First-principles data

As measured, undoped SnTiO3 (R-3) has a band gap of 1.82 eV (powder, diffuse reflectance). DD-r2SCANH gives Al on the Sn site (AlSn) in tetragonal perovskite SnTiO<sub>3</sub> (x_Al = 25%) a calculated width of the largest electronic gap close to E<sub>F</sub> of 1.645 eV, a calculated energy gap between occupied and unoccupied states of 0.904 eV, a total spin moment per cell of 0.991 μB and a largest atomic spin magnetic moment of 0.349 μB.